Calculated properties

Formula & Space group & System & Functional & Remark & Result & experiment \\
\hline
ZrTiGe₂Si₂ & F222 & +0.75% biaxial strain in the (001) plane & PET-OMat-S (machine-learned potential) & - & V/N 16.6 Å³/atom & - \\
ordered Si₀.₅Sn₀.₅ & R3m & - & PBEsol & - & DOS within ~0.2 eV of E_F 0.113 states/eV per atom & - \\
ordered GaP₀.₇₅As₀.₂₅ & Amm2 & +1.5% uniaxial strain along [100] & LDA & - & V/N 20.4 Å³/atom & - \\
BaSrTi₂O₆ & Pmm2 & +0.75% uniaxial strain along [100] & vdW-DF-cx & - & electron effective mass 0.57 m_0 & - \\
Hg4SSe3 & P3m1 & - & WC & doubtful: it includes the strain energy of another functional's geometry & enthalpy of formation -0.17 eV atom⁻¹ & - \\
fcc Fe & - & - & PBE & not the ground state & bulk modulus B 214 GPa & bulk modulus 127 GPa (fcc, zero-pressure term of linear pressure fit, synchrotron X-ray diffraction) \\
TaNb₂WO₈ & Cmm2 & - & PBE & doubtful: it includes the strain energy of another functional's geometry & enthalpy of formation -2.40 eV atom⁻¹ & - \\
AgCuAl₂ & R3m & - & PET-OMat-S (machine-learned potential) & without LO-TO splitting & highest phonon wavenumber at q = 0 (without LO–TO splitting) 324 1/cm & - \\
cubic SrRuO₃ & Pm3̄m & at 2.5 GPa & HSE06 & - & net magnetic moment μ 0.40 Bohr magnetons per atom & SrRuO3 (GdFeO3-type orthorhombic perovskite, Pnma) at ambient pressure: saturation moment per atom 0.32 μB (approximate) \\
La₂ScAlO₆ & P4/mmm & at 4.5 GPa & r²SCANh & - & calculated band gap E_g 4.22 eV & - \\
ordered Hf₀.₇₅Zr₀.₂₅N & Cmmm & +2% biaxial strain in the (001) plane, other dimensions held & PBE & doubtful & ΔE vs. the undeformed cell 17.18 meV/atom & - \\
Ba2YNbO6 & Fm-3m & -2% biaxial strain in the (111) plane & PBEsol & - & calculated minimum vertical band gap 2.978 eV & unstrained Ba2YNbO6 (Fm-3m): band gap 3.8 eV (powder, diffuse reflectance) \\
ordered Sn₀.₄Ge₀.₃Si₀.₃ & R3m & - & revTPSS & - & DOS within ~0.2 eV of E_F 0.121 states/eV per atom & - \\
ordered Ge₀.₂₅Si₀.₇₅ & R3m & - & PBE & - & lowest zone-center optical phonon frequency (negative if imaginary) 94.10 1/cm & - \\
Sr₂RhO₄ & I4/mmm & - & PBE & - & net magnetic moment μ 0.15 Bohr magnetons per atom & - \\
LiZnCrF6 & P-31c & - & r2SCAN & - & calculated lowest unoccupied minus highest occupied band energy on the Brillouin-zone sampling grid (can exceed the band gap, 0 if smaller than 0.1 eV) 3.19 eV & - \\
In₂Bi & P6/mmm & - & LDA & - & mean carrier speed at the Fermi energy 9.105 10⁵ m/s & - \\
In₅AlN₆ & R3 & - & PBE & - & enthalpy of formation -0.13 eV atom⁻¹ & - \\
Al3SbAs2 & P3m1 & - & PBEsol & without LO-TO splitting & highest phonon wavenumber at q = 0 (without LO–TO splitting) 368 1/cm & - \\
PbSrTi₂O₆ & P4mm & - & PBE+U & doubtful & electron effective mass 0.80 m_0 & - \\
Hf₃Nb₄C₃N₄ & Cm & +0.5% uniaxial strain along [010] & PBEsol & - & V/N 11.2 Å³/atom & - \\
MgCd₃SSe₃ & R3m & +1.8% shear strain between [1-100] and [11-20] & MACE-MPA-0 (machine-learned potential) & - & ΔE vs. the undeformed cell 0.488 meV/atom; shear stress component 0.306 GPa & - \\
Ag₂CoSb & Fm3̄m & on the lattice of Ag2CoAl & r²SCAN+rVV10 & doubtful & maximum local spin moment 1.616 μ_B & - \\
Cs₂Sn₂Cl₃I₃ & P4̄m2 & - & PET-OMAD-S (machine-learned potential) & - & enthalpy of formation -1.24 eV atom⁻¹ & - \\
Fe₂Co₃Pt & Cmmm & -3% biaxial strain in the (001) plane, other dimensions held & PBE & - & DOS within ~0.2 eV of E_F 0.866 states/eV per atom; spin polarization around the Fermi energy -63.43 %; maximum local spin moment 2.721 μ_B; average in-plane stress (tensile positive) -14.68 GPa & - \\
InScO₃ & R3c & - & PBE & doubtful: it includes the strain energy of another functional's geometry & enthalpy of formation -2.47 eV atom⁻¹ & - \\
delta′-Ti₂N & I4₁/amd & +1% biaxial strain in the (100) plane & PBEsol & - & V/N 12.5 Å³/atom & unstrained Ti2N (I41/amd): volume 12.58 Å³/atom (diffraction) \\
ScGe₂SbTe₅ & P3m1 & - & PBEsol & - & hole conductivity effective mass (directional harmonic mean) 0.126 m_0 & - \\
LaZn₂ & Imma & +1.6% biaxial strain in the (001) plane & PET-OMAD-S (machine-learned potential) & doubtful: it relaxed to a cell whose proportions differ from the given one's by over 8% & ΔE vs. the undeformed cell 3.457 meV/atom; average in-plane stress (tensile positive) 1.669 GPa & - \\
NaNbSe₂ & P6₃/mmc & -2.4% biaxial strain in the (0001) plane & PBEsol & - & V/N 19.3 Å³/atom & unstrained NaNbSe2 (P63/mmc): volume 20.10 Å³/atom (diffraction) \\
Ag2InGaTe4 & Ama2 & +2% biaxial strain in the (001) plane, other dimensions held & PET-OMAD-S (machine-learned potential) & - & ΔE vs. the undeformed cell 6.837 meV/atom; average in-plane stress (tensile positive) 1.624 GPa & - \\
ilmenite-type CaSnO₃ & - & - & LDA & - & calculated minimum vertical band gap 3.297 eV & - \\